Computed values

Compound & Symmetry & Case & expt. & Theory & Remark & Result \\
\hline
Ta$_2$Ni$_5$ & No. 72 & (010) surface plane, 10.9 Å film & - & GGA-PBEsol & - & workfunction 4.8 eV \\
B-Ta2O5 & C2/c & Ir substituting for Ta, 1 in 8 & - & vdW-DF2 & doubtful: it includes the strain energy of another functional's geometry & substitution energy E$_{sub}$ 9.0 eV \\
Cu$_2$HgSiSe$_2$Te$_2$ & No. 5 & sulfur on the tellurium site, 1 in 8 & - & r²SCAN+D4+SOC & doubtful: it includes the strain energy of another functional's geometry & substitution energy E$_{sub}$ -0.7 eV \\
MnPdS$_2$ & No. 166 & (10$\bar{1}$0) surface plane, 5.4 Å film & - & HSE & - & density of states within about 0.2 eV of the Fermi energy 0.202 states/eV per atom; spin polarization near the Fermi level 21.00 %; highest spin moment of any atom 3.549 μ_B \\
In$_5$Al$_2$As$_4$Sb$_3$ & No. 8 & neutral arsenic-on-antimony antisite (next to 4 In), 28-atom cell & - & AM05 & - & calculated HOMO-LUMO gap 0.000 eV \\
Cu3PSe4 & Pmn21 & Pb substituting for Cu (site 1 of 2), 1 in 12 & - & r²SCAN & - & a-axis lattice constant 8.064 Å; length of lattice vector b 6.621 Å; c 6.387 Å; doped-site bond distance d$_{avg}$, averaged over the 4 nearest neighbours 2.925 Å; volume change per atom 4.502 % \\
Au$_6$Ag$_5$Sn & No. 12 & - & - & HSE12s & - & calculated band gap E$_g$ 0.0 eV \\
CoMn & Pm-3m & - & - & r²SCAN & - & density of states within about 0.4 eV of the Fermi energy 0.759 states/eV per atom; spin polarization near the Fermi level 69.74 %; highest spin moment of any atom 3.092 μ_B \\
RhTeBr & No. 11 & ultrathin sheet, 1 layer & - & EV93 & - & conduction band minimum below the vacuum level 4.8 eV \\
ordered RbSbS$_{0.5}$Se$_{1.5}$ & No. 1 & chlorine on the selenium site (site 2 of 3), 1 in 12 & - & HSE & - & calculated widest DOS gap near the Fermi level E$_F$ 1.450 eV; calculated HOMO-LUMO gap 1.450 eV; net spin magnetisation per cell 1 μ_B; highest spin moment of any atom 0.312 μ_B \\
CaLaIr & No. 62 & neutral vacant lanthanum site, 24-atom cell & - & r²SCAN & - & density of states within about 0.4 eV of the Fermi energy 0.594 states/eV per atom \\
CsPbI$_3$ & No. 63 & (110) surface plane, 9.0 Å film & - & r²SCAN & - & calculated E$_g$ (direct) 2.903 eV \\
Ca2Al2O5 & Ima2 & Co substituting for Al (4-fold site), 1 in 8 & - & r²SCAN+rVV10 & - & net spin magnetisation per cell 4 μ_B; highest spin moment of any atom 2.804 μ_B \\
CaZnGa$_3$ & No. 119 & neutral calcium-on-zinc antisite, 25-atom cell, from the pure elements & - & BEEF-vdW & doubtful: it includes the strain energy of another functional's geometry & E$_f$ 1.2 eV \\
ZrIrAs & No. 44 & neutral vacant zirconium site (16-fold site), 24-atom cell, from the pure elements & - & GGA-PBEsol & - & E$_f$ 4.1 eV \\
ScTi$_3$ & No. 63 & (001) surface plane, 4.7 Å film & - & GGA-PBEsol & - & workfunction 3.9 eV \\
SrYNi$_2$Ge$_4$ & No. 5 & - & - & r²SCAN+rVV10 & - & density of states within about 0.4 eV of the Fermi energy 0.390 states/eV per atom \\
Mn$_4$Co$_8$GaSi$_3$ & No. 166 & neutral vacant cobalt site (site 4 of 4), 48-atom cell, from the pure elements & - & GGA-PBEsol & - & E$_f$ 1.1 eV \\
Ca$_5$Zn$_4$Ge & No. 123 & (110) surface plane, 10.1 Å film & - & r²SCAN & - & surface formation energy 0.7 J m-2 \\
MgFeIr$_2$ & No. 123 & manganese on the iron site, 1 in 8 & - & PBEsol+DMFT & - & largest long-lived d-shell local moment in the paramagnetic state 1.826 μ_B; largest instantaneous d-electron local moment 2.581 μ_B \\
ReW$_3$S$_2$Se$_6$ & Pm & neutral vacant tungsten site (site 1 of 3), 24-atom supercell & - & r²SCAN+rVV10 & - & density of states within about 0.4 eV of the Fermi energy 0.436 states/eV per atom \\
ScOF & No. 70 & titanium on the scandium site, 1 in 8 & - & RS-DDH & doubtful & calculated widest DOS gap near the Fermi level E$_F$ 4.102 eV \\
Hf$_2$NiSi$_2$ & No. 12 & (010) surface plane, 7.7 Å film & - & HSE & - & density of states within about 0.2 eV of the Fermi energy 0.432 states/eV per atom \\
ordered In$_{0.2}$Ga$_{0.8}$As$_{0.4}$Sb$_{0.6}$ & No. 119 & - & - & r²SCAN+rVV10 & - & formation energy -0.2 eV/atom \\
Hf$_4$GaAsN$_2$ & No. 187 & (11$\bar{2}$0) surface plane, 6.6 Å film & - & HSE & - & density of states within about 0.2 eV of the Fermi energy 0.413 states/eV per atom \\
U$_3$Cu$_4$Ge$_4$ & No. 12 & lead on the germanium site (6-fold site), 1 in 12 & - & PET-OMat-S (machine-learned potential) & - & substitution energy E$_{sub}$ 1.3 eV \\
GaB3N2P2 & Cm & neutral P vacancy (next to 2 B), 32-atom cell, from the pure elements & - & PET-OMat-S (machine-learned potential) & doubtful: it includes the strain energy of another functional's geometry & E$_f$ 1.2 eV \\
Zr$_5$Te$_6$ & No. 164 & phosphorus on the tellurium site (site 3 of 3), 1 in 18 & - & OFR2 & - & density of states within about 0.4 eV of the Fermi energy 0.604 states/eV per atom \\
LaPtGa$_2$ & No. 63 & (001) surface plane, 8.6 Å film & - & r²SCAN+SOC & doubtful: it includes the strain energy of another functional's geometry & surface formation energy 1.3 J m-2 \\
BaAg$_2$GeS$_4$ & No. 23 & - & BaAg2GeS4 (I-42m): volume = 23.36 Å³/atom (diffraction) & r²SCAN & - & volume per atom 24 A^3/atom \\
ordered BeHgS$_{0.5}$Te$_{1.5}$ & No. 25 & vanadium on the beryllium site (next to 4 Te), 1 in 8 & - & HSE & - & calculated widest DOS gap near the Fermi level E$_F$ 0.848 eV; calculated HOMO-LUMO gap 0.848 eV; net spin magnetisation per cell 3 μ_B; highest spin moment of any atom 2.656 μ_B \\
CaPdIn$_2$ & No. 63 & (001) surface plane, 11.6 Å film & - & vdW-DF2 & - & density of states within about 0.2 eV of the Fermi energy 0.571 states/eV per atom \\